First-principles data

We ran r2SCAN+rVV10 on a 2D sheet of Ag2ReCl6 (R-3, rhombohedral) (1-layer slab) and found that its electron affinity χ is 5.28 eV.
When the (001) surface of AlScO3 perovskite (Pnma, orthorhombic) (9.9-Å-thick slab) is calculated with hybrid DFT (HSE06), the electron affinity χ is 2.29 eV.
We ran PBE+D3(BJ) on a 2D sheet of MoSeTe (Cm, monoclinic) (number of layers: 2) (remark: doubtful) and found that its electron affinity χ is 3.46 eV.
When the (10-10) surface of 4H-SiC (P63mc) (8.0 Å film, hydrogen-capped) is calculated with HSE06@PBE, the electron affinity χ is 1.87 eV.
When a 2D sheet of WSSe (R3m, rhombohedral) (number of layers: 3) is calculated with PBE+D3(BJ) (remark: doubtful), the electron affinity χ is 5.07 eV.
When the (11-20) surface of Al2CaGe2 (P-3m1, trigonal) (4.2-Å-thick slab) is calculated with DFT (PBE), the electron affinity χ is 3.60 eV.
We ran DFT (PBEsol) on the (0001) surface of ilmenite-type SnZnO3 (9.4-Å-thick slab) and found that its electron affinity χ is 4.83 eV.
We ran HSEsol on a 2D sheet of ScGeBiTe4 (R3m, rhombohedral) (1-layer slab) (remark: doubtful) and found that its electron affinity χ is 4.88 eV.
We ran vdW-DF-cx on a 2D sheet of alpha-MoTe2 (number of layers: 3) and found that its electron affinity χ is 4.01 eV. Measurements on MoTe2 (P63/mmc) find an electron affinity of 4.14 eV (film, 5.6 nm, UPS valence edge combined with the Tauc gap).
When the (010) surface of ordered Ge0.5Si0.5O2 (Cmmm, orthorhombic) (15.3-Å-thick slab) is calculated with HSE06@PBE, the electron affinity χ is 4.84 eV.
We ran DFT (PBE) on the (11-20) surface of wurtzite BeSe (P6_3mc, hexagonal) (3.7-Å-thick slab) and found that its electron affinity χ is 2.71 eV.
When the (001) surface of tetragonal rutile SnO2 (4.8-Å-thick slab) is calculated with WC, the electron affinity χ is 5.91 eV. As measured, SnO2 (P42/mnm) has an electron affinity of 4.8 eV.
When the (11-20) surface of CuPt-ordered In2PAs (R3m) (6.3 Å film) is calculated with HSE06@PBE, the electron affinity χ is 4.29 eV.
We ran DFT (PBE) on the (110) surface of ScInN2 (P4/mmm) (4.5 Å film) and found that its electron affinity χ is 3.43 eV.
When the (100) surface of In2CuPS2 (I-4m2, tetragonal) (4.0-Å-thick slab) is calculated with PBE+D3(BJ), the electron affinity χ is 3.98 eV.
When the (11-20) surface of GaAgNBr (R3m, rhombohedral) (8.3-Å-thick slab) is calculated with DFT (PBEsol), the electron affinity χ is 5.46 eV.